Simulation summary

Crystal, Space group, Functional, Result, measured
zircon-type cerium vanadate, -, PBE+U, site-resolved spin magnetic moment of Ce 0.72 μB, -
filled skutterudite CeFe4P12, Im-3, DFT (PBE), site-resolved spin magnetic moment of Ce 0.00 μB, -
orthorhombic AsCeRh, "Pnma, No. 62", revPBE, site-resolved spin magnetic moment of Ce 0.00 μB, -
monoclinic CeClMoO4, "Pc, No. 7", DFT (PBEsol), site-resolved spin magnetic moment of Ce 0.53 μB; site-resolved spin magnetic moment of Mo 0.01 μB, -
CeRhIn5, P4/mmm, PBE+D3, site-resolved spin magnetic moment of Ce 0.70 μB, "ordered moment 0.59 μB (tetragonal HoCoGa5-type, single crystal, for Ce, neutron diffraction refinement)"
rhombohedral B8Ce15N25, "R-3c, No. 167", r2SCAN+D4, site-resolved spin magnetic moment of Ce 0.60 μB, -
cubic CeOs4P12, "Im-3, No. 204", r2SCANh, site-resolved spin magnetic moment of Ce 0.82 μB, -
monoclinic CeP2S7Tl2, "P21/c, No. 14", HSE06 hybrid DFT, site-resolved spin magnetic moment of Ce 0.98 μB, -
orthorhombic CePt, "Cmcm, No. 63", PBE0, site-resolved spin magnetic moment of Ce 1.04 μB, -
monoclinic CeNaP2Se6, "P21/c, No. 14", BEEF-vdW, site-resolved spin magnetic moment of Ce 1.02 μB, -
CeSi, Pnma, optB86b-vdW, site-resolved spin magnetic moment of Ce 0.65 μB, -
Ce3Ga3Ge2O10S3, P-62c, LAK, site-resolved spin magnetic moment of Ce 0.94 μB, -